First-principles data

As measured, unstrained Fe3Pt (Pm-3m) has a volume of 12.97 Å³/atom (diffraction). At the DFT (PBEsol) level, L12 Fe3Pt (+0.5% biaxial strain parallel to (111)) shows an atomic volume of 12.5 Å³/atom. According to DFT (r2SCAN), NaGaW2O8 (P-3m1) (remark: doubtful) has a hole conductivity effective mass (directional harmonic mean) of 2.736 m₀. At the DFT (PBEsol) level, Zr6C2N (P-31m) (remark: doubtful: the cell is unstable against strain in DFT) shows a Voigt–Reuss–Hill shear modulus of 37.54 GPa, a VRH Young's modulus of 102.6 GPa, a C11 of 286.4 GPa, a C12 of 42.55 GPa, a C13 of 65.01 GPa and a C33 of 241.4 GPa. According to EAM (force field), Pd9NiAg2 (P4/mmm) (-1% biaxial strain parallel to (001)) has an atomic volume of 14.7 Å³/atom. According to MACE-MPA-0 (machine-learned potential), Ag12Sn2BiAs (I4/mmm) has a lowest zone-center optical phonon frequency (negative if imaginary) of 47.73 cm^-1. At the AM05 level, Mg2Ge2P3As (Pm) (remark: doubtful: it includes the strain energy of another functional's geometry) shows a ΔEf of -0.19 eV atom⁻¹. In the lab, SrTiO3 (phase not stated) shows an electron mass of 4.9 m_e (5.3e+20 carriers per cm³, 4.2 K, density-of-states, all ellipsoids, n-type hydrogen-reduced, magnetic susceptibility). At the DFT (r2SCAN) level, SrTiO3 (Amm2) shows a me* of 0.62 m₀. At the MS-PBEl level, Ca6VSO7 (F-43m) (remark: doubtful: the average over energy may be far from the value at the Fermi level itself, and can even change the other way) shows a density of states N(E) averaged over approximately EF ± 0.4 eV of 0.275 states/eV per atom.